Simulation summary

Br2Fe2O5Sr3 [No. 139] by LDA (remark: not the ground state) -> mean density of states in a window of roughly ±0.4 eV centred on E_F 0.362 states/eV per atom, spin polarisation near the Fermi level -24.84 %, largest on-site spin moment 3.150 Bohr magnetons [experiment: ordered moment = 4.07 μB (for Fe, at 2 K, by neutron diffraction, on a powder)]
Al4Ti [No. 12] by PBE -> average volume per atom 16.2 Å³/atom